DFT results

Formula; Space group; Case; Method; Remark; Computed bandgap energy [eV]; measured
Na2PtC6N6; P-31m; -; HSE06; -; 7.21; -
Ag2 Al1 Ga1 Y1(100) slab; #129; 6.2-Å-thick slab; r2SCAN; -; 0.00; -
Mn3 Rh1; -; thin (111)-oriented layer, thickness ≈ 8 Å, Ir substituted for the outermost Mn; HSE06; -; 0.00; -
BaSrRhGe; R3m; -; HSE06; -; 0.00; -
As6 Mg4 Nb1 Sb1; #8; -; sX-LDA; -; 0.28; -
Nb2GaC MAX phase(11-20) slab; #194; 7.8-Å-thick slab; rev-vdW-DF2; -; 0.00; -
NiBi2; Pa-3; (001) surface, 9.7 Å film; r²SCAN+rVV10; -; 0.00; -
Cu2 Hg1 S2 Si1 Te2; #42; -; M08-HX; doubtful; 3.38; -
Be1 Ge1 N2(010) slab; #33; 11.8-Å-thick slab; HISS+SOC; -; 4.63; bulk Be1 Ge1 N2 (Pmc21): band gap = 4.9 eV (powder, diffuse reflectance)
Bi1 Sb1 Sc2 Te6; #8; freestanding sheet, 2-layer stack; HSEsol; -; 1.12; -
Ag2 Au1 In1; #156; -; WC; -; 0.00; -
Co4 Ge6 Mg1; #121; -; HSE06; -; 0.00; -
Al1 Pt1 Ti1 W5; #25; -; r²SCAN-L; -; 0.00; -
AlP3; R-3m; (0001) surface, 9.1 Å film; HSE12; -; 1.26; -
N1 Sb2 Sr4(100) slab; #139; 7.5-Å-thick slab; HISS; -; 0.00; -
Ga3 Rh2 Ru1 Sc3(10-10) slab; #189; 6.3-Å-thick slab; PBEsol; -; 0.00; -
Zr2AuAl2; P4/mbm; (100) surface, 13.1 Å film; HSE06; -; 0.00; -
K1 O3 Ru1(10-11) slab; #166; 17.9-Å-thick slab; HSE06; doubtful; 0.26; -
Hf1 N2 W1; #174; -; r2SCAN; -; 0.00; -
Y2PdGa2; C2/m; (010) surface, 4.3 Å film; PBEsol; -; 0.00; -
C5 Ta3 V2; #12; -; PBEsol; -; 0.00; -
Sn2SiGe; P63mc; -; PBEsol; -; 0.00; -
Cs1 Se2 Tl1; #140; -; LDA; -; 0.81; -
La1 Rb1 Se2(11-20) slab; #166; 4.4-Å-thick slab; GW (G0W0 from r²SCAN); -; 5.24; -
Al2 Mg2 Se5; #164; freestanding sheet, 1 layer thick; r²SCAN+D3(BJ); -; 2.03; -
Pt6Cu5As; Immm; (001) surface, 17.6 Å film; HSE06; -; 0.00; -
Cr1 W1; -; thin (001)-oriented layer, ~12 Å thick; HSE06; -; 0.00; -
Hf4Sb2AsP; P-3m1; (11-20) surface, 7.6 Å film; HSE06; -; 0.00; -
Ca2LaAu2; -; (101) film, about 8 Å thick (on the ordered crystal's own axes), with Mg for the outermost Ca; HSE12s; -; 0.00; -
Rb3CoH6; Fm-3m; (110) surface, 11.9 Å film; HISS+SOC; -; 3.64; -
C2 Cr1 Ta1(110) slab; #123; 4.3-Å-thick slab; r²SCAN+SOC; -; 0.00; -
Ir1 Rh1 Si1 Zn1(110) slab; #216; 4.2-Å-thick slab; r2SCAN; -; 0.00; -